Calculated properties

At the HSE06 level, BC8 elemental silicon shows a computed energy band gap of 0.00 eV. When Si (Ia-3) is measured, the band gap is 0.03 eV (far-infrared transmission).